Calculated properties

Compound & Symmetry & System & Functional & Remark & Result & measured \\
\hline
Ni$_{13}$Hg$_{6}$Tl$_{3}$ & P$\bar{3}$m1 & - & DFT (PBE) & - & formation energy 0.24 eV/atom & - \\
Sn$_{2}$BiSb$_{3}$Te$_{8}$ & Cm & biaxially strained by -1.5% in the (100) plane & rev-vdW-DF2 & - & lattice constant a 28.27 Å; lattice constant b 4.321 Å; lattice constant c 7.493 Å; density 6.676 g/cm³; mean distance to the nearest neighbour 3.066 Å; shortest distance from Te to its first shell of neighbours 2.991 Å & - \\
Cd$_{4}$HgTe$_{5}$ & R3m & biaxially strained by +1.6% in the (0001) plane & PET-OMat-S (machine-learned potential) & - & volume 37.3 Å³/atom & - \\
In$_{3}$GaAsSb$_{3}$ & Cm & - & PET-OMat-S (machine-learned potential) & - & bulk modulus 41 GPa & - \\
Mg$_{6}$CdZnO$_{8}$ & P4/mmm & ε_[001] = +2%, uniaxial & GLLB-SC & - & hole mass (harmonic mean over directions) 0.695 m_e & - \\
Mo2Te3S & - & sheet & rSCAN & doubtful & electron affinity 4.20 eV & - \\
GeSi$_{2}$O$_{6}$ & C2 & -3% uniaxial deformation along [100], cell otherwise fixed & DFT (PBE) & - & mean electron effective mass 0.54 m_e & - \\
SnGe$_{7}$ & P$\bar{4}$3m & keeping the SnSi$_{7}$ lattice & DFT (PBE) & - & mean distance to the nearest neighbour 2.417 Å; mean distance from the Ge site to its 4 nearest neighbours 2.419 Å & - \\
Pb$_{2}$CdAs$_{2}$ & Cmc2$_{1}$ & +1.5% shear, axes [100] and [001] & DFT (PBE) & - & calculated band gap 0.40 eV & - \\
In$_{2}$AsSb & P3m1 & - & PET-MAD-S 1.6 (machine-learned potential) & - & volume 31.6 Å³/atom & - \\
CdZnCl4 & I-4 & - & AM05+U & - & calculated band gap 3.78 eV & - \\
Ga$_{2}$AlP$_{3}$ & P3m1 & - & PBE+D4 & - & volume 20.1 Å³/atom & - \\
PbMgSSe & Pmm2 & - & PET-OMat-S (machine-learned potential) & without LO-TO splitting & highest zone-center phonon frequency 315 cm-1 & - \\
Ga$_{4}$As$_{3}$ & R$\bar{3}$m & - & PET-OMat-S (machine-learned potential) & - & bulk modulus 53 GPa & - \\
TaNb$_{3}$C$_{2}$N$_{2}$ & Pmm2 & - & BLYP & - & volume 11.7 Å³/atom & - \\
tantalum disulfide (TaS$_{2}$) & - & free-standing 2D crystal, biaxial strain ε$_{∥}$ = +0.8% & BLYP & - & density of states within about 0.2 eV of the Fermi level 0.642 states/eV per atom; energy relative to the unstrained cell 1.576 meV/atom; mean in-plane stress, positive in tension 0.801 N/m & - \\
Ta5NbSb2 & P-4m2 & +2% biaxial strain in the (001) plane & DFT (PBE) & - & volume 19.1 Å³/atom & - \\
Al5Sb3As2 & I-4m2 & - & optB88-vdW & - & hole mass (harmonic mean over directions) 0.203 m_e & - \\
Mg$_{3}$Zn$_{5}$O$_{8}$ & Pm & +1.5% shear, axes [001] and [010] & PBEsol+D3 & doubtful: the differences between the cells may be largely numerical noise or rounding & hole mass (harmonic mean over directions) 0.768 m_e & - \\
SrMgVO$_{4}$ & I4mm & - & r2SCAN meta-GGA & doubtful: it includes the strain energy of another functional's geometry & formation energy -2.70 eV/atom & - \\
Ba$_{2}$AlTaSe$_{6}$ & P4/mmm & pressure: 1 GPa & DFT-LDA & - & density of states within about 0.2 eV of the Fermi level 0.237 states/eV per atom & - \\
Fe3PtNi3 & R3m & - & DFT (PBE) & - & calculated band gap 0.00 eV & - \\
Sc$_{2}$AlN$_{3}$ & Immm & - & PET-MAD-S 1.6 (machine-learned potential) & - & volume 10.3 Å³/atom & - \\
MnAl & Pm-3m & - & RPBE & not the ground state; doubtful & density of states within about 0.4 eV of the Fermi level 1.568 states/eV per atom & - \\
scandium(III) selenide (Sc$_{2}$Se$_{3}$) & R$\bar{3}$m & - & DFT-LDA & - & mean electron effective mass 0.48 m_e & - \\
Ba$_{2}$ZnSb$_{2}$ & Ibam & biaxially strained by +0.5% in the (001) plane & PET-MAD-S 1.6 (machine-learned potential) & - & volume 36.0 Å³/atom & unstrained Ba2ZnSb2 (Ibam): volume 35.37 Å³/atom (200 K, diffraction) \\
GaAl$_{3}$N$_{4}$ & Cm & - & DFT (PBE) & - & calculated smallest direct gap 3.575 eV & Al0.75Ga0.25N (alloy, wurtzite, P63mc): band gap 5.25 eV (film, 300 K, deep-UV photoluminescence) \\
MnFeTe2 & - & sheet, -1% uniaxial strain in its plane, at right angles to a shortest lattice vector & DFT (PBE) & - & net magnetic moment 0.94 μB/atom & - \\
Ti$_{2}$RuFe & P4/mmm & - & r2SCAN meta-GGA & doubtful: it includes the strain energy of another functional's geometry & formation energy -0.52 eV/atom & - \\
GaInN2 & P3m1 & - & PET-MAD-S 1.6 (machine-learned potential) & - & volume 13.4 Å³/atom & - \\
barium tin fluoride BaSnF4 & R-3m & - & DFT (PBEsol) & - & formation energy -3.01 eV/atom & - \\
MgSn$_{3}$Cd$_{2}$O$_{6}$ & P4mm & - & PBE+D3(BJ) & - & volume 16.3 Å³/atom & - \\